Simulation summary

According to optPBE-vdW, AuLaS<sub>2</sub> [Pc, monoclinic] has an electron band mass of 0.63 mₑ.
At the DFT (PBEsol) level, GaLu<sub>4</sub>Cd<sub>3</sub> [P4/mmm, tetragonal] shows a volume of 23 Å³ per atom.
At the DFT (PBEsol) level, NaNbTe2 [P-6m2] shows an orientationally averaged effective hole mass (harmonic average) of 0.522 mₑ.
At the r2SCAN meta-GGA level, ZrNiLa<sub>2</sub>O<sub>6</sub> [R-3, rhombohedral] (remark: not the ground state; doubtful) shows an orientationally averaged effective hole mass (harmonic average) of 1.002 mₑ.
According to HSE06 hybrid DFT, Ag12In3Sn [P4/mmm] has a DOS within ~0.4 eV of E<sub>F</sub> of 0.255 states/eV per atom.
According to PBEsol+SOC, ordered Sr<sub>0.5</sub>Ca<sub>0.5</sub>Co<sub>4</sub>Sn<sub>2</sub> [I422, tetragonal] has a DOS within ~0.4 eV of E<sub>F</sub> of 1.210 states/eV per atom, a maximum local spin moment of 1.345 μ_B and a maximum absolute local orbital moment of 0.082 μ_B.
According to MACE-MPA-0+D3(BJ) (machine-learned potential), S<sub>2</sub>As<sub>2</sub>O<sub>9</sub> [P2<sub>1</sub>/c, monoclinic] has a volume of 15 Å³ per atom. Measurements on it find a volume of 14.13 Å³/atom (diffraction).
At the GFN1-xTB (tight binding) level, ordered Ta<sub>0.25</sub>Nb<sub>0.75</sub>S<sub>2</sub> [Imm2, orthorhombic] shows a DOS within ~0.4 eV of E<sub>F</sub> of 0.897 states/eV per atom.